How well do first-principles methods describe Er2Si2O7 (C2/m)?

### Thermal expansion at 300 K
| source | value | notes |
|---|---|---|
| PET-OMat, quasi-harmonic to first order (on a structure that the potential relaxed and DFT didn't), by a learned potential | 2.2 10⁻⁶/K | calculated |
| experiment | 4.3 10⁻⁶/K | polycrystal, 295 to 1523 K, dilatometry up to 1250 °C |

### Lattice thermal conductivity at 300 K
| source | value | notes |
|---|---|---|
| Slack's formula on r²SCAN's elastic constants | 6.6 W/(m K) | calculated |
| r2SCAN | 8.5 W/(m K) | calculated |
| Boltzmann equation in the hybrid HSE06, by the Boltzmann equation in HSE06 | 9.39 W/(m K) | calculated |
| Boltzmann equation in r²SCAN | 8.63 W/(m K) | calculated |
| experiment | 4.6 W/(m K) | thermal conductivity, polycrystal, 295 K, steady-state thermoreflectance |

### Density
| source | value | notes |
|---|---|---|
| HSE06 | 5.95 g/cm³ | calculated |
| PBEsol | 5.924 g/cm³ | calculated |
| PBE | 5.81 g/cm³ | calculated |
| r2SCAN | 5.97 g/cm³ | calculated |
| experiment | 5.81 g/cm³ | type C (monoclinic), powder, X-ray density |
| experiment | 5.78 g/cm³ | type C (monoclinic), powder, 293 K, pycnometer |